crystal, space group, system, theory, remark, result, expt.
CuScSe2, "P-421m, No. 113", -, DFT (PBEsol), -, Debye temperature ΘD from the average sound velocity 315.7 K, -
ZnAg2Mg3, "Cmmm, No. 65", -, DFT (LDA), -, DOS within ~0.2 eV of EF 0.284 states/eV per atom, -
AuFeF6, "R-3, No. 148", -, vdW-DF-C09, -, magnetization M 0.4 μB/atom, -
Au3Ir, "I4/mmm, No. 139", -, DFT (PBEsol), -, ρ × λ (directional average) 10.10 10⁻¹⁶ Ω m²; basal-plane resistivity scaling figure of merit (ρ0λ) 9.653 10⁻¹⁶ Ω m²; product of resistivity and electron mean free path along the c direction 11.12 10⁻¹⁶ Ω m²; polycrystalline Poisson's ratio ν (Hill average) 0.410; polycrystalline longitudinal sound velocity 3.671 km/s; transverse acoustic velocity vT in polycrystalline form 1.434 km/s, -
Zn2Mg3O5, "C2/m, No. 12", -, MACE-MPA-0 (machine-learned potential), without LO-TO splitting, ω_max(Γ) 523 cm-1, -
Na5H4Cl, "Immm, No. 71", -, DFT (r2SCAN), -, "lowest optical-branch frequency at the BZ center (negative for an imaginary mode) 15.42 cm-1; orientationally averaged electronic relative permittivity εr,∞ 2.753; mean long-wavelength refractive index 1.659", -
Ag2MgSiTe4, "I-42m, No. 121", under biaxial strain of -2% in the (100) plane, DFT (r2SCAN), -, lowest optical-branch frequency at the BZ center (negative for an imaginary mode) 30.22 cm-1, -
magnesium oxide, -, -, DFT (PBEsol), -, average volume per atom 9 Å³ per atom, "volume 9.28 Å³/atom (77 K, diffraction)"
GaHf2Sb3, "P-4m2, No. 115", under 6 GPa pressure, DFT (LDA), -, average volume per atom 20 Å³ per atom, -
CdAg2GeS2Se2, "C2, No. 5", -, hybrid DFT (HSE06), -, mean Se–neighbor distance (4 nearest neighbors) 2.599 Å, -
SnPbMg2Se4, "P2/m, No. 10", -, PET-MAD-S 1.6 (machine-learned potential), -, E_form -1.0 eV/atom, -
lithium hexafluorostannate, "P-31m, No. 162", -, hybrid DFT (HSE06), -, calculated bandgap energy 7.8 eV, -
Si2GeC, "Cm, No. 8", -, revTPSS, -, DOS within ~0.4 eV of EF 0.071 states/eV per atom, -
cubic boron phosphide, -, uniaxially strained by -3.6% along [001], DFT (PBEsol), -, average volume per atom 11 Å³ per atom, unstrained BP (F-43m): volume 11.68 Å³/atom (diffraction)
Sr2Li3NaSe4, "Cm, No. 8", -, hybrid DFT (HSE06), -, polycrystalline longitudinal sound velocity 4.330 km/s; transverse acoustic velocity vT in polycrystalline form 2.537 km/s; Debye temperature ΘD from the average sound velocity 288.6 K, -
AlZrC2, "P4/mmm, No. 123", -, DFT (LDA), without LO-TO splitting, ω_max(Γ) 673 cm-1, -